DFT results

## BeZnS2 (Cm, #8)
mTASK results
hole mass (harmonic mean over directions): 0.520 m_e

## TiMoSeTe3 (C2/m, #12)
HSE06 results
remark: doubtful: it includes the strain energy of another functional's geometry
formation energy: -0.58 eV per atom

## hexagonal HgO, As(O) defect, 1 out of 12
HSE06+D3(BJ) results
calculated widest gap near the Fermi level: 1.000 eV
calculated gap between filled and empty levels: 1.000 eV
net spin moment of the cell: 1 μB
largest spin moment on one atom: 0.310 μB
experiment: undoped HgO (Pnma): band gap 2.2 eV (at an unstated temperature)

## ZrNbW2N4(11-20) surface (P-6m2, #187), 4.4 Å thick film
vdW-DF-cx results
density of states within about 0.2 eV of the Fermi level: 0.527 states/eV per atom

## W2CoPt (I4/mmm, #139)
r²SCAN+rVV10 results
density of states within about 0.2 eV of the Fermi level: 0.650 states/eV per atom
mean Fermi velocity: 5.011 10⁵ m/s

## Ba2SrSeO6(110) surface (Fm-3m, #225), 11.8 Å thick film
PBEsol results
ionization energy: 4.72 eV

## HfNAt (Pmmn, #59)
sX-LDA results
calculated smallest direct gap: 1.525 eV

## PdIn2(100) surface (I4/mcm, #140), 13.1 Å thick film
v2-sregTM results
work function: 3.85 eV

## CrRh3 (P-6m2), (11-20) surface, 8.0 Å film
r²SCAN+rVV10 results
work function: 4.53 eV

## Ta3Nb8(001) surface (C2/m, #12), 18.6 Å thick film
HSE12 results
work function: 3.74 eV

## ScAuSnS2Se(010) surface (Cmcm, #63), 7.0 Å thick film
HSE06 results
ionization energy: 5.94 eV

## Sr2CdO3 (Immm)
rVV10 results
electron effective mass: 0.31 electron masses

## KHgTlTe (F-43m), (110) surface, 11.3 Å film
LAK results
remark: doubtful: the cells may differ in a second way, such as a distortion that only some of them made, so their differences needn't come from the stated change
ionization energy: 3.97 eV

## HfZr2S3Se3, sheet
LDA results
electron affinity: 5.41 eV

## La3CoGa3Sn2(10-10) surface (P-62m, #189), 12.8 Å thick film
GAM results
remark: doubtful: it includes the strain energy of another functional's geometry
surface energy: 0.64 J/m²

## Ba2GaAl4Si3 (P-4m2)
HSE06 results
density of states within about 0.4 eV of the Fermi level: 0.299 states/eV per atom